Q: What does r2SCAN give for Zr2HfCo6Si6 (space group #12) (under biaxial strain of -0.8% in the (001) plane)?
A: The largest Zr–ligand distance in the first coordination shell is 3.043 Å and the strain perpendicular to the (001) plane is 0.499 %.

Q: What does PBE give for a sheet of ScBiSe2Te (remark: doubtful)?
A: The ionisation energy is 6.23 eV.

Task: estimate the PBE+D3(BJ) result for SnAl2 (space group P-3m1).
Answer: lowest zone-center optical phonon frequency (negative if imaginary) 50.91 cm⁻¹

Q: What does r2SCAN give for Nb6SiC2N3 (space group #38) (under uniaxial strain of -0.8% in the [001] direction)?
A: The near-Fermi-level density of states (DOS, window half-width ≈ 0.4 eV) is 0.490 states/eV per atom, the energy difference ΔE with respect to the unstrained lattice is 0.829 meV atom⁻¹ and the uniaxial normal stress (compression negative) is -2.255 GPa.

Task: estimate the SevenNet-0 (machine-learned potential) result for L12 MnNi3 (space group #221).
Answer: volume 11.3 Å³ per atom
Measurements on it find a volume of 11.60 Å³/atom (diffraction).

Q: What does PBE give for cubic ZrBaO3 (space group #221) (under biaxial strain of +0.8% in the (110) plane) (remark: without LO-TO splitting)?
A: The highest-frequency Γ mode without LO–TO splitting is 473 cm⁻¹.
In the lab, unstrained ZrBaO3 (cubic perovskite, Pm-3m) shows a highest zone-centre phonon of 516 cm⁻¹ (single crystal, infrared reflectivity with Kramers-Kronig analysis).

Task: estimate the PBEsol result for ZrSiO4 (space group #14).
Answer: lowest zone-center optical phonon frequency (negative if imaginary) -100.3 cm⁻¹, relative permittivity εr (electronic contribution, averaged over directions) 4.757 and directionally averaged long-wavelength refractive index 2.181
In experiments on ZrSiO4 (phase not stated), the electronic permittivity is 3.8 (refractive index squared). In experiments on ZrSiO4 (zircon, I41/amd), the refractive index is 1.96 (at 589 nm, average over directions).

Task: estimate the PBEsol result for OsTaLi2O6 (space group #146).
Answer: ΔEf -2.04 eV per atom